Calculated properties

* tin cadmium oxide (SnCdO$_2$) (space group P4mm), P = 3 GPa: PBEsol (remark: doubtful: the average over energy may be far from the value at the Fermi level itself, and can even change the other way) D(E) averaged from about 0.4 eV below to about 0.4 eV above E$_F$ 0.309 states/eV per atom
* orthorhombic barium titanate, (001)-plane biaxial strain: -2.4%: GLLB-SC calculated E$_{gap}$ 4.13 eV [lab value: unstrained BaTiO3 (perovskite, P4mm): band gap = 3.3 eV (approximate)]
* rock-salt hafnium carbide (space group Fm-3m), uniaxially strained by -1% along [001]: PBE mean atomic volume 12.5 A^3/atom
* MnTe (manganese telluride) (space group Cmcm): PBEsol D(E) averaged from about 0.4 eV below to about 0.4 eV above E$_F$ 0.645 states/eV per atom, maximum atom-resolved spin moment 3.647 μ_B [lab value: MnTe (P63/mmc): ordered moment = 4.35 μB (single crystal, for Mn, single-crystal neutron diffraction at 90 K)]
* GeBi$_2$Te$_4$, 2D sheet, uniaxial strain of -0.8% in the sheet plane, transverse to the shortest primitive vector: PBE calculated minimum direct energy gap 1.127 eV
* GeSi$_9$ (space group R3m), uniaxially strained by +2% along [1-100]: PBE directional harmonic mean hole mass ⟨1/m$_h$*⟩⁻¹ 0.200 m_0, E$_{strain}$ 3.877 meV per atom, tension-positive uniaxial stress 3.034 GPa
* rutile SnO2 (space group P42/mnm): optB88-vdW elastic stiffness c33 350.9 GPa, elastic stiffness c44 82.87 GPa, Voigt-Reuss-Hill Poisson ratio ν$_{VRH}$ 0.280 [lab value: C33 = 449.6 GPa (cassiterite (rutile structure), 298 K), C44 = 103.7 GPa (single crystal), Poisson's ratio = 0.29 (298 K)]
* In2Ga4ScAlSe12 (space group P1), biaxially strained by +0.75% in the (010) plane: PBEsol m$_e$* 0.18 m_0